Simulation summary

With MACE-MPA-0 (machine-learned potential), we obtain for Ga3Au6Nb2Ta [Cmmm] a V/N of 17.2 Å³ per atom. Calculations on Cu3Au2 [R-3m] with r2SCAN yield a V/N of 14.9 Å³ per atom. Calculations on Cu5ZrP [P4/mmm] (lattice parameters set to ZrIr5P values) with r2SCAN+SOC yield a theoretical band gap of 0.00 eV. With PBEsol+DMFT, we obtain for Sn4AgCo [P4/mmm] a largest lasting magnetic moment of any d shell in the paramagnetic regime of 0.179 μ_B, a largest instantaneous d-shell moment m_inst of 1.373 μ_B and a ratio of the quasiparticle effective mass to the band mass of 1.203. With HSEsol, we obtain for CuCo3Nb2 [R-3m] (remark: doubtful: the cells may be in different spin or electronic states, so their differences needn't come from the stated change) a V/N of 12.3 Å³ per atom. With MACE-MPA-0 (machine-learned potential), we obtain for Ga2Ca3Sb4 [C2/c] a V/N of 30.0 Å³ per atom. Calculations on Ir2CuZn [P4mm] (-0.75% uniaxial strain along [100]) with HSE06 yield a V/N of 13.5 Å³ per atom. Calculations on Ba4P2IBr [P2/m] with PBEsol yield a V/N of 37.4 Å³ per atom. With QSGW, we obtain for halite (NaCl) a theoretical band gap of 9.38 eV. In experiments on it, the optical gap is 7.9 eV (lowest absorption peak). Calculations on Ba2IrH5 [I4mm] with r2SCAN yield an effective mass of electrons of 1.29 mₑ. With HSE06, we obtain for BaPtSe6 [P-1] a theoretical smallest valence-to-conduction band gap at the same k-point of 1.429 eV. Calculations on GeP [P-3m1] with rev-vdW-DF2 yield a lattice parameter a of 3.708 Å, a c lattice constant of 6.818 Å, a ρ of 4.237 g/cm3, a mean nearest-neighbor separation of 2.382 Å and a minimum nearest-neighbour distance for Ge of 2.382 Å. Measurements on GeP (tetragonal high-pressure phase (distorted NaCl), quenched, I4mm) find a density of 4.9 g/cm³ (X-ray density). With r2SCAN, we obtain for In5P3As2 [C2] (remark: doubtful) a static k value of 13.9. Calculations on MoWC2 [Amm2] with PBEsol+DMFT yield a theoretical band gap of 0.00 eV. When MoWC2 (hexagonal, P-6m2) is measured, the band gap is 0 eV (a metal, no gap). Calculations on pyrochlore Sc2Si2O7 [Fd-3m] (at 8 GPa) with AM05 yield a frequency of the lowest Γ-point optical mode (negative values denote imaginary frequencies) of 55.10 cm-1. Calculations on ZnAg2Cu2 [I4/mmm] (lattice parameters set to Pd2Ag2Zn values) with WC yield a D(E) averaged from about 0.2 eV below to about 0.2 eV above E_F of 0.302 states/eV per atom. With N12, we obtain for Ga2BN2P [Imm2] a theoretical band gap of 1.41 eV. With HSEsol, we obtain for VMo [Pm-3m] a theoretical band gap of 0.00 eV. With r2SCAN+rVV10, we obtain for InTl3F4 [I4mm] a formation enthalpy of -1.88 eV per atom. Calculations on Cd2PdY3 [P4/mmm] with LDA (remark: doubtful: it includes the strain energy of another functional's geometry) yield a formation enthalpy of -0.53 eV per atom. With r2SCAN, we obtain for LaSi3Ge2 [Imm2] a ρ of 5.187 g/cm3, a mean nearest-neighbor separation of 2.587 Å, a lattice parameter a of 3.824 Å, a unit cell dimension b of 9.768 Å, a c lattice constant of 6.315 Å and an average bond length from Ge to its 3 closest atoms of 2.508 Å. With PBEsol, we obtain for Ta8Al2SiGe [P422] a bulk modulus of 205 GPa. With optB88-vdW, we obtain for K2TiO3 [Imm2] a theoretical band gap of 3.31 eV. Calculations on AlSiCN [P3m1] (-1.6% uniaxial strain along [11-20]) with PBEsol yield a theoretical band gap of 3.07 eV.